Formula, Symmetry, Case, experiment, Functional, Volume [Å³/atom]
CsCl-type IrAl, -, ε_biax = -1% in the (001) plane, -, PET-OMat-S (machine-learned potential), 13.6
L1₁-ordered PtCu, -, at 10 GPa, -, PBE, 13.4
epsilon-TiH₂, "I4/mmm, No. 139", -, volume = 7.25 Å³/atom (diffraction), PBEsol, 7.0
tetragonal ZrVSi₂, "P4/mmm, No. 123", -, -, LDA, 16.4
Ta2Si, I4/mcm, -, -, PBEsol, 15.8
theta-TaN, P-6m2, +3% uniaxial strain along [0001], unstrained TaN (P-6m2): volume = 10.78 Å³/atom (diffraction), PET-MAD-S 1.6 (machine-learned potential), 11.0
Ga2AlNAs2, I-4m2, +1% biaxial strain in the (001) plane, -, PBEsol, 18.6
CsCl-type TiRu, -, -, volume = 14.47 Å³/atom (diffraction), r2SCAN, 14.4
rhombohedral PbSnSe₂, "R3̄m, No. 166", -, -, PET-OMAD-S (machine-learned potential), 27.4
cubic MgPdBi, "F4̄3m, No. 216", -, -, LDA, 21.6
hexagonal LaPt₅, "P6/mmm, No. 191", -, volume = 18.42 Å³/atom (diffraction), r2SCAN, 18.7
tetragonal Na₂ClF, "P4/mmm, No. 123", -, -, PET-OMat-S (machine-learned potential), 18.8